Calculated properties

According to DD-RSH-CAM, a Ni(Al) center in pseudobrookite-type TiAl2O5 (8.33% Ni) (remark: doubtful: the result may owe much to the strain of another method's geometry) has a computed maximum bandgap in the neighbourhood of the Fermi energy of 3.728 eV, a computed energy of the lowest unoccupied state relative to the highest occupied state of 2.633 eV and a maximum atom-resolved spin moment of 1.487 Bohr magnetons.
According to HSE06, ordered Sn0.5Ge0.5O2 in Pmmm has a computed maximum bandgap in the neighbourhood of the Fermi energy of 2.716 eV and a computed energy of the lowest unoccupied state relative to the highest occupied state of 2.716 eV.
According to PBE0, a Sb(P) center (next to 2 P) in HgP2 in P4_32_12 (1 in 32) has a computed maximum bandgap in the neighbourhood of the Fermi energy of 2.249 eV and a computed energy of the lowest unoccupied state relative to the highest occupied state of 2.249 eV.
At the HSE06 level, Sn substituting for C (site 3 of 3) in 6H-SiC in P63mc (1 in 24) (remark: doubtful: the cell, or its vacuum, may be too small for this result) shows a computed maximum bandgap in the neighbourhood of the Fermi energy of 0.231 eV and a computed energy of the lowest unoccupied state relative to the highest occupied state of 0.000 eV. Measurements on undoped SiC (6H, P63mc) find a band gap of 2.86 eV (300 K).
At the HSE06 level, Sb substituting for Mg in Mg4P6N12S in I-43m (1 in 8) shows a computed maximum bandgap in the neighbourhood of the Fermi energy of 1.957 eV, a computed energy of the lowest unoccupied state relative to the highest occupied state of 0.490 eV, a total spin magnetic moment of the cell of 1 Bohr magnetons and a maximum atom-resolved spin moment of 0.519 Bohr magnetons.
At the LDA level, a neutral V(Sn) center (next to 5 S and 1 Se) in a sheet of PtSn2S5Se (27-atom cell) shows a computed maximum bandgap in the neighbourhood of the Fermi energy of 0.642 eV and a computed energy of the lowest unoccupied state relative to the highest occupied state of 0.642 eV.
At the r2SCAN level, a F(O) center (next to 1 Ru) in 6H-perovskite Ru2CaBa3O9 (1 in 18) (remark: not the ground state; doubtful: the moment doesn't fit the electron count, so bands are partly filled on this k-mesh) shows a computed maximum bandgap in the neighbourhood of the Fermi energy of 0.359 eV and a computed energy of the lowest unoccupied state relative to the highest occupied state of 0.000 eV.
At the AM05 level, a neutral O(i) center in ThP2S6 in P4_2/m (36-atom cell) shows a computed maximum bandgap in the neighbourhood of the Fermi energy of 2.488 eV and a computed energy of the lowest unoccupied state relative to the highest occupied state of 2.488 eV.
At the r2SCAN level, a W(Ti) center in half-Heusler PtTiGe in F-43m (1 in 8) shows a computed maximum bandgap in the neighbourhood of the Fermi energy of 0.642 eV and a computed energy of the lowest unoccupied state relative to the highest occupied state of 0.000 eV.
According to HSE06, a neutral Bi(Li) center (site 1 of 2) in BiLi2NaBr6 in R3 (40-atom cell) has a computed maximum bandgap in the neighbourhood of the Fermi energy of 2.717 eV and a computed energy of the lowest unoccupied state relative to the highest occupied state of 2.717 eV.
At the HSE06 level, a neutral Ag(Rb) center in CoAgRb2Cl6 in Fm-3m (40-atom cell) shows a computed maximum bandgap in the neighbourhood of the Fermi energy of 2.092 eV and a computed energy of the lowest unoccupied state relative to the highest occupied state of 2.092 eV.
At the HSE06 level, a Pb(Tl) center in ordered TlTe0.5S1.5 in Pnma (1 in 8) shows a computed maximum bandgap in the neighbourhood of the Fermi energy of 0.531 eV and a computed energy of the lowest unoccupied state relative to the highest occupied state of 0.000 eV. In experiments on undoped TlTe0.5S1.5 (Pnma), the smallest direct gap is 1.61 eV (UV/Vis/NIR absorption).